| Compound | Space group | Functional | Result | lab value |
|---|---|---|---|---|
| cubic barium titanate | - | PBEsol | volume 12.5 Å^3/atom | volume 12.89 Å³/atom (diffraction) |
| Ni2TaAl | Fm-3m | r2SCAN+D3 | formation energy from the elements -0.48 eV atom⁻¹ | - |
| L12 ScRh3 | - | BEEF-vdW | magnetic moment per atom 0.00 μB per atom | - |
| L12 CrPt3 | Pm-3m | vdW-DF2 | volume 16.7 Å^3/atom | volume 14.52 Å³/atom (diffraction) |